{"compound": "cubic MgCo2O4", "space_group": "Fd-3m", "method": "DFT (r2SCAN)", "volume [A^3/atom]": 9.4}
{"compound": "CdIn2GeN4", "space_group": "Pmn21", "method": "r²SCAN+rVV10", "volume [A^3/atom]": 14.2}
{"compound": "triclinic Na4WO5", "space_group": "P-1", "method": "DFT (r2SCAN)", "volume [A^3/atom]": 11.9}
{"compound": "tetragonal RhPt3", "space_group": "I4/mmm", "method": "DFT (r2SCAN)", "volume [A^3/atom]": 15.0}
{"compound": "rhombohedral Pb2SeI2", "space_group": "R-3m", "method": "HSE06+D3", "volume [A^3/atom]": 34.9}
{"compound": "orthorhombic HgZn2Se3", "space_group": "Imm2", "method": "DFT (r2SCAN)", "volume [A^3/atom]": 24.8}
{"compound": "tetragonal ReAl", "space_group": "P4/nmm", "method": "DFT (r2SCAN)", "volume [A^3/atom]": 14.1}
{"compound": "La2Pt2O7", "space_group": "Fd-3m", "method": "hybrid DFT (HSE06)", "volume [A^3/atom]": 13.1}
{"compound": "orthorhombic Mn2VO5", "space_group": "Pnma", "method": "DFT (r2SCAN)", "volume [A^3/atom]": 12.1}
{"compound": "Ba4SnS5", "space_group": "I4/m", "method": "r²SCAN+rVV10", "volume [A^3/atom]": 31.0}
{"compound": "hexagonal Hf2Te3", "space_group": "P63/mmc", "method": "r²SCAN+rVV10", "volume [A^3/atom]": 28.9}
{"compound": "cubic Y3Au3Sb4", "space_group": "I-43d", "method": "hybrid DFT (HSE06)", "volume [A^3/atom]": 24.1, "experimental value": "volume = 23.66 Å³/atom (diffraction)"}
{"compound": "monoclinic Nb2As3", "space_group": "C2/m", "method": "DFT (r2SCAN)", "volume [A^3/atom]": 19.4}
{"compound": "triclinic Fe3Al2Si3", "space_group": "P-1", "method": "DFT (r2SCAN)", "volume [A^3/atom]": 12.0, "experimental value": "volume = 12.54 Å³/atom (293 K, diffraction)"}
{"compound": "CuAl2Se4", "space_group": "I-42m", "method": "r²SCAN+rVV10", "volume [A^3/atom]": 22.9}
{"compound": "Li3SbO4", "space_group": "P2/c", "method": "DFT (r2SCAN)", "volume [A^3/atom]": 9.4, "experimental value": "volume = 9.49 Å³/atom (293 K, diffraction)"}